DFT results

We ran MACE-MPA-0 (machine-learned potential) on tetragonal SnK₂Br₆ and found that its V/N is 36.3 Å³ per atom.
We ran revPBE on w-AlN and found that its calculated direct gap E_g,dir is 3.983 eV. Experimentally, AlN (P63mc) has a band gap of 6.2 eV (adamantine, 300 K).
When γ-Ta₂Ba₄O₉ (space group P6₃/m, no. 176) is calculated with DFT (r2SCAN), the V/N is 17.7 Å³ per atom. In experiments on it, the volume is 17.83 Å³/atom (diffraction).
When In₅YN₆ (space group P-3m1, no. 164) is calculated with PBE0@PBE, the calculated direct gap E_g,dir is 1.905 eV.